When BaO3Zr (Pm-3m) is measured, the volume is 14.73 Å³/atom (diffraction). optPBE-vdW gives BaO3Zr in I4/mcm, tetragonal an average volume per atom of 15.2 A^3/atom.